[r2SCAN+rVV10] orthorhombic Cs2BaInBr5 (Cmc2_1, orthorhombic): average volume per atom = 40.8 A^3/atom
[r2SCAN] trigonal TiV3Ga2C2 (P3m1, trigonal): average Bader volume of Ti = 9.4 Å³, average Bader volume of V = 9.5 Å³, average Bader volume of Ga = 18.7 Å³, average Bader volume of C = 11.1 Å³
[HSE06] monoclinic AgUVO6 (P2_1/c, monoclinic): calculated minimum direct band gap = 3.38 eV, calculated band gap including spin-orbit coupling = 3.20 eV, calculated lowest direct bandgap including spin-orbit interaction = 3.20 eV
[r2SCAN] orthorhombic Y3Rh3Zn (Cmcm, orthorhombic): real dielectric function ε1(633 nm) = -1.1, imaginary part of the dielectric constant at a wavelength of 633 nm = 20
[r2SCAN] Ta5Nb (Cmmm): resistivity × MFP, worst axis = 5.51 ×10⁻¹⁶ Ω m²
[r2SCAN+rVV10] Sn(BF4)I (C2/m), 119Sn Mössbauer spectrum: Sn Mössbauer shift δ (w.r.t. CaSnO3 or SnO2) = 4.00 mm/s, nuclear quadrupole splitting of Sn = -1.81 mm/s, EFG Vzz (Sn) = 19.6 ×10²¹ V/m², quadrupole asymmetry parameter for tin = 0.85
[r2SCAN] Ba4Bi3MgO12 (Im-3m): calculated VBM–CBM gap = 0.00 eV
[r2SCAN+rVV10] monoclinic C6H18SSi2 (C2/c, monoclinic): average volume per atom = 9.8 A^3/atom [measured: volume 10.43 Å³/atom (100 K, diffraction)]
[r2SCAN] tetragonal Zr2Ni2GaBi (I-42d, tetragonal): Zr–Ni nearest-neighbor distance = 2.53 angstrom, Ni–Ga nearest-neighbor distance = 2.59 angstrom, Ni–Bi nearest-neighbor distance = 2.66 angstrom
[r2SCAN] orthorhombic TiV2Al3 (Cmmm, orthorhombic): resistivity × MFP, worst axis = 33.3 ×10⁻¹⁶ Ω m²
[r2SCAN+U+rVV10 shifted to the HSE06 gap] trigonal KAgMnBr6 (P312, trigonal): n(0) = 2.81, high-frequency dielectric constant ε∞ = 7.88, RI at 589 nm = 1.75, double refraction at long wavelengths = 0.620, 589 nm birefringence = 0.409, photon energy at which the direct absorption coefficient reaches 1 μm⁻¹ = 0.72 eV
[HSE06] K2Li14Zr3O14 (Immm): calculated minimum direct band gap = 6.16 eV, calculated band gap including spin-orbit coupling = 6.13 eV
[r2SCAN] cubic La6CoRuIn2 (Fm-3m, cubic): number of electrons in occupied 5d states per La atom = 2.1, occupied La 5d band centre relative to EF = -1.78 eV, number of electrons in occupied 4f states per La atom = 0.2, occupied La 4f band centre relative to EF = -1.56 eV, number of electrons in occupied 3d states per Co atom = 7.9, occupied Co 3d band centre relative to EF = -2.27 eV
[r2SCAN+rVV10] RaPb2(CO3)2F2 (R-3m): EFG Vzz (O) = 10.8 ×10²¹ V/m², quadrupole asymmetry parameter for oxygen = 0.71, O quadrupolar coupling magnitude = 6.69 MHz, highest nuclear quadrupole resonance frequency of oxygen = 1.86 MHz, EFG Vzz (F) = 5.56 ×10²¹ V/m², quadrupole asymmetry parameter for fluorine = 0.00
[r2SCAN + spin-orbit coupling] rhombohedral K5AgBi2 (R-3m, rhombohedral): spin-splitting energy ΔE (VB) = 0.00 meV, linear-in-k valence-band spin-splitting parameter = 0.00 eV Å, SOC-induced conduction-band spin splitting = 0.00 meV, spin-splitting strength α in the conduction band = 0.00 eV Å
[r2SCAN] tetragonal Ti4CuZn5 (P4/mmm, tetragonal): volume-specific absorption cross-section σ_abs/V of a small sphere in H₂O (400–700 nm) = 15 μm²/μm³, volume-specific absorption cross-section σ_abs/V of a small sphere in H₂O (700–1350 nm) = 6.5 μm²/μm³